Simulation summary

We ran r2SCAN on FePO4 (Pnma) and found that its volume per atom is 17.1 Å³/atom. In the lab, FePO4 (P3121) shows a volume of 13.66 Å³/atom (293 K, diffraction).
When strontium hafnate (R$\bar{3}$c) is calculated with r2SCAN, the volume per atom is 13.7 Å³/atom.
When sodium hexafluorobismuthate (R$\bar{3}$) is calculated with PBE, the volume per atom is 18.9 Å³/atom. Experimentally, it has a volume of 16.36 Å³/atom (diffraction).
When CsAg$_3$Se$_2$ (P$\bar{3}$m1) is calculated with PBE, the volume per atom is 36.1 Å³/atom. Experiment gives CsAg3Se2 (C2/m) a volume of 26.02 Å³/atom (diffraction).
We ran r2SCAN on B20 MnSi (P213) (no spin) and found that its volume per atom is 11.1 Å³/atom. In the lab, MnSi (P213) shows a volume of 11.82 Å³/atom (diffraction).
We ran r2SCAN+U+rVV10 on Mn2RuBr7 (C2/m) and found that its volume per atom is 27.1 Å³/atom.
When LiCd$_2$AlS$_4$ (I$\bar{4}$2m) is calculated with HSEsol, the volume per atom is 21.9 Å³/atom.
When MnSbF$_8$ (P$\bar{1}$) is calculated with r2SCAN, the volume per atom is 13.4 Å³/atom.
We ran r2SCAN on Na$_3$VO$_2$F$_4$ (Pc) and found that its volume per atom is 12.1 Å³/atom.
We ran r2SCAN on NaSr$_3$Zn$_5$ (Fdd2) and found that its volume per atom is 27.3 Å³/atom.
We ran r2SCAN on Pr2Cu4As5 (I4/mmm) and found that its volume per atom is 18.9 Å³/atom.
When TlCu$_2$VS$_4$ (P2) is calculated with r2SCAN, the volume per atom is 24.0 Å³/atom.
When Na$_2$AgTaTe$_4$ (P$\bar{4}$2m) is calculated with r2SCAN+rVV10, the volume per atom is 44.2 Å³/atom.
We ran r2SCANh on SrAlSiH (P-3m1) and found that its volume per atom is 19.3 Å³/atom.
When Ba$_2$FeSbO$_6$ (P$\bar{3}$m1) is calculated with r2SCAN, the volume per atom is 13.8 Å³/atom.
When lanthanum lutetium oxide (Cmcm) is calculated with HSE06, the volume per atom is 14.3 Å³/atom.